TlTaS₃ (space group Pnma)
functional: BEEF-vdW
theoretical Eg^dir: 0.77 eV
observed: band gap 0.78 eV (chain structure of edge-sharing double octahedra, powder, optical measurement)

IrSb3 (space group Im-3)
functional: revPBE+D3
theoretical Eg^dir: 0.23 eV

crednerite CuMnO₂, geometry: r2SCAN+U
functional: mBJ
theoretical Eg^dir: 1.36 eV

BaV₆O₁₁ (space group P6₃/mmc)
functional: PBE0
theoretical Eg^dir: 2.51 eV

monoclinic LaPO₄, geometry: r2SCAN
functional: r2SCANh
theoretical Eg^dir: 6.87 eV
observed: band gap 8.7 eV

bixbyite In₂O₃
functional: BEEF-vdW
theoretical Eg^dir: 0.96 eV
observed: band gap 2.6 eV

Cs₂Ba₃(P₂O₇)₂ (space group P2₁2₁2₁), geometry: r2SCAN
functional: B3LYP
theoretical Eg^dir: 6.90 eV

BiVO2(SeO3)2 (space group P21/c)
functional: DFT-PBEsol
theoretical Eg^dir: 2.42 eV

Ba₂SmInTe₅ (space group Cmc2₁)
functional: DFT (LDA)
remark: 4f levels left out
theoretical Eg^dir: 0.55 eV

B3 AlSb
functional: MS2
theoretical Eg^dir: 2.21 eV
observed: smallest direct gap 2.3 eV (zincblende, 295 K, critical point E0, electroreflectance)

CsErZnTe₃ (space group Cmcm), r2SCAN+rVV10 optimized structure
functional: B3LYP
remark: 4f levels left out
theoretical Eg^dir: 2.51 eV
observed: band gap 2.12 eV (approximate value)

Pb2O3 (space group P21/c), on the r2SCAN structure
functional: DD-r2SCANH with spin-orbit coupling
theoretical Eg^dir: 2.43 eV

Pb2VO2(SeO3)2Cl (space group P21)
functional: HSE06, corrected for spin-orbit coupling
theoretical Eg^dir: 2.88 eV

orthorhombic SnS (space group Pnma)
functional: r2SCANh
theoretical Eg^dir: 1.95 eV
observed: smallest direct gap 1.3 eV (alpha-SnS, orthorhombic Pnma, single crystal, 300 K, spectroscopic ellipsometry)

karrooite (MgTi2O5) (space group Cmcm), on the r2SCAN structure
functional: B3LYP
theoretical Eg^dir: 4.78 eV
observed: band gap 3.6 eV (298 K)

NaBa2Cu3S5 (space group C2/m)
functional: HSEsol
theoretical Eg^dir: 2.09 eV

zircon-type DyVO₄, geometry: r2SCAN
functional: mTASK
remark: 4f levels left out
theoretical Eg^dir: 4.13 eV
observed: band gap 3.72 eV (powder, diffuse reflectance)

BaIn₂O₄ (space group P2₁/c)
functional: DFT-HSE06
theoretical Eg^dir: 2.80 eV
observed: band gap 2.8 eV (monoclinic, powder, diffuse reflectance)

Pd₃P₂S₈ (space group P3̄m1), r2SCAN+rVV10 optimized structure
functional: HISS
theoretical Eg^dir: 3.40 eV

Na₂Be₄(B₂O₅)(BO₃)₂ (space group P1), geometry: r2SCAN
functional: HSE06 with spin-orbit coupling
theoretical Eg^dir: 6.86 eV

TlInP2Se6 (space group P-1)
functional: DFT (LDA)
theoretical Eg^dir: 1.34 eV

LiGaO2 (space group Pna21), on the r2SCAN structure
functional: LC-ωPBE
theoretical Eg^dir: 10.55 eV
observed: band gap 5.2 eV

Ba₂GdInSe₅ (space group Cmc2₁), r2SCAN+rVV10 optimized structure
functional: PBE0
theoretical Eg^dir: 2.67 eV
observed: band gap 2.24 eV (diffuse reflectance)

BiCu₃S₃ (space group P2₁2₁2₁), geometry: r2SCAN
functional: PBE0
theoretical Eg^dir: 2.54 eV
observed: BiCu3S3 (P212121): smallest direct gap 1.18 eV (film, 80 K, optical absorption onset)